First-principles data

Q: What does HSE06 hybrid DFT give for the Hf_Sc defect (site 3 of 3) in triclinic ScInN₂ (space group P1, No. 1) (1 out of 6)?
A: The calculated widest gap near the Fermi level is 2.436 eV and the calculated gap between filled and empty levels is 0.000 eV.

Task: estimate the DFT-LDA result for the P_Si defect (site 8 of 13) in monoclinic GeSi₁₃ (space group Cm, No. 8) (x_P = 3.85%).
Answer: calculated widest gap near the Fermi level 0.351 eV and calculated gap between filled and empty levels 0.000 eV

Experimentally, undoped BaGe2 (orthorhombic, Pnma) has a band gap of 1.0 eV.
Q: What does DSH give for the Pb_Ge defect (site 3 of 3) in orthorhombic barium digermanide (1 out of 32)?
A: The calculated widest gap near the Fermi level is 1.050 eV and the calculated gap between filled and empty levels is 1.050 eV.

Experiment gives undoped Cd3ZnO4 (alloy, Fm-3m) an optical gap of 2.8 eV.
Q: What does HSE06 hybrid DFT give for the V_O⁰ defect (next to 4 Cd and 2 Zn) in orthorhombic Cd₃ZnO₄ (space group Cmmm, No. 65) (32-atom supercell)?
A: The calculated widest gap near the Fermi level is 0.880 eV and the calculated gap between filled and empty levels is 0.880 eV.

In the lab, undoped Cu2ZnSnSe4 (I-4) shows a band gap of 1.04 eV.
Q: What does HSE06 hybrid DFT give for the In_Cu defect (site 1 of 2) in kesterite CZTSe (space group I4̄, No. 82) (1 out of 8)?
A: The calculated widest gap near the Fermi level is 0.339 eV and the calculated gap between filled and empty levels is 0.000 eV.

Q: What does DFT (PBEsol) give for K4SnO4 (space group P-1)?
A: The calculated widest gap near the Fermi level is 2.459 eV and the calculated gap between filled and empty levels is 2.459 eV.

Task: estimate the HSE06 hybrid DFT result for the Se_O defect (3-fold site) in monoclinic RbH₃O₂ (space group Cc, No. 9) (1 out of 12).
Answer: calculated widest gap near the Fermi level 3.713 eV and calculated gap between filled and empty levels 3.713 eV

Q: What does r²SCAN0 give for the Al_Ga defect (site 2 of 2) in monoclinic ScGaN₂ (space group Cm, No. 8) (1 out of 8)?
A: The calculated widest gap near the Fermi level is 4.098 eV and the calculated gap between filled and empty levels is 4.098 eV.

Task: estimate the HLE17 result for SnGe2SSe2 (space group P1).
Answer: calculated widest gap near the Fermi level 0.445 eV and calculated gap between filled and empty levels 0.445 eV

Q: What does HSE06 hybrid DFT give for the Fe_Mn defect in stannite-type CuMn₂InSe₄ (space group I4̄2m, No. 121) (1 out of 8)?
A: The calculated widest gap near the Fermi level is 1.903 eV, the calculated gap between filled and empty levels is 1.903 eV, the net spin moment of the cell is 1 μB and the largest spin moment on one atom is 4.510 μB.

In the lab, undoped Cu2CdGeSe4 (α, stannite type, I-42m) shows a band gap of 1.2 eV.
Q: What does r²SCAN0 give for Ru substituting for Cu in stannite Cu2CdGeSe4 (space group I-42m) (10% Ru)?
A: The calculated widest gap near the Fermi level is 1.404 eV, the calculated gap between filled and empty levels is 1.404 eV, the net spin moment of the cell is 2.998 μB and the largest spin moment on one atom is 2.221 μB.

When undoped ZnTiO3 (R-3) is measured, the band gap is 3.06 eV.
Task: estimate the HSE06 hybrid DFT result for the Gd_Ti defect in LiNbO3-type zinc metatitanate (space group R3c, No. 161) (1 out of 8).
Answer: calculated widest gap near the Fermi level 4.171 eV, calculated gap between filled and empty levels 0.000 eV, net spin moment of the cell 6 μB and largest spin moment on one atom 6.829 μB

Task: estimate the r2SCAN meta-GGA result for BaLa2S4 (space group I-42d).
Answer: calculated widest gap near the Fermi level 2.487 eV and calculated gap between filled and empty levels 2.487 eV

Q: What does HSE06 hybrid DFT give for Sb substituting for Te in K2PtTe2 (space group C2/m) (1 in 14)?
A: The calculated widest gap near the Fermi level is 0.849 eV, the calculated gap between filled and empty levels is 0.849 eV, the net spin moment of the cell is 1 μB and the largest spin moment on one atom is 0.388 μB.

Task: estimate the HSE06 hybrid DFT result for rhombohedral Cs₃Li₃As₂ (space group R3̄m, No. 166).
Answer: calculated widest gap near the Fermi level 1.778 eV and calculated gap between filled and empty levels 1.778 eV

Q: What does HSE06 hybrid DFT give for the Ga_Bi defect in tetragonal bismuth oxyselenide (Bi₂O₂Se) (space group I4/mmm, No. 139) (1 out of 10)?
A: The calculated widest gap near the Fermi level is 1.259 eV and the calculated gap between filled and empty levels is 1.259 eV.

Task: estimate the HSE06+D3(BJ) result for Br substituting for O (site 3 of 4) in SrBi2O4 (space group C2/m) (1 in 16).
Answer: calculated widest gap near the Fermi level 3.132 eV and calculated gap between filled and empty levels 0.000 eV

Q: What does DFT (PBEsol) give for monoclinic CaFeSbO₅ (space group C2/c, No. 15)?
A: The calculated widest gap near the Fermi level is 1.025 eV and the calculated gap between filled and empty levels is 1.025 eV.

Q: What does PBE0-1/3 give for the Csᵢ⁰ defect in tetragonal Cs₃CdCl₅ (space group I4/mcm, No. 140) (36-atom supercell)?
A: The calculated widest gap near the Fermi level is 3.321 eV, the calculated gap between filled and empty levels is 2.572 eV, the net spin moment of the cell is 1 μB and the largest spin moment on one atom is 0.283 μB.

Q: What does HSE06 hybrid DFT give for rhombohedral Ba₂La₂NiTe₂O₁₂ (space group R3̄, No. 148)?
A: The calculated widest gap near the Fermi level is 4.571 eV, the calculated gap between filled and empty levels is 4.571 eV and the largest spin moment on one atom is 1.758 μB.

Task: estimate the HISS result for the As_N defect in rhombohedral Ga₃AlN₃P (space group R3m, No. 160) (x_As = 8.33%).
Answer: calculated widest gap near the Fermi level 0.899 eV and calculated gap between filled and empty levels 0.899 eV

Experimentally, undoped CuCNS (beta, hexagonal (rhombohedral), R3m) has a band gap of 3.6 eV (powder, UV-visible absorption).
Task: estimate the AM05 result for the Pt_Cu defect in 3R β-CuCNS (space group R3m, No. 160) (1 out of 8).
Answer: calculated widest gap near the Fermi level 1.984 eV

Q: What does DFT-LDA give for a neutral Ir-on-Ta antisite in TaIrO4 (space group C2/m) (48-atom cell) (remark: doubtful: the moment doesn't fit the electron count, so bands are partly filled on this k-mesh)?
A: The calculated widest gap near the Fermi level is 0.259 eV and the calculated gap between filled and empty levels is 0.000 eV.

Task: estimate the PBEsol0 result for Bi substituting for Hf in CsRbAg2HfSe4 (space group P2) (1 in 4).
Answer: calculated widest gap near the Fermi level 1.663 eV, net spin moment of the cell 1 μB and largest spin moment on one atom 0.187 μB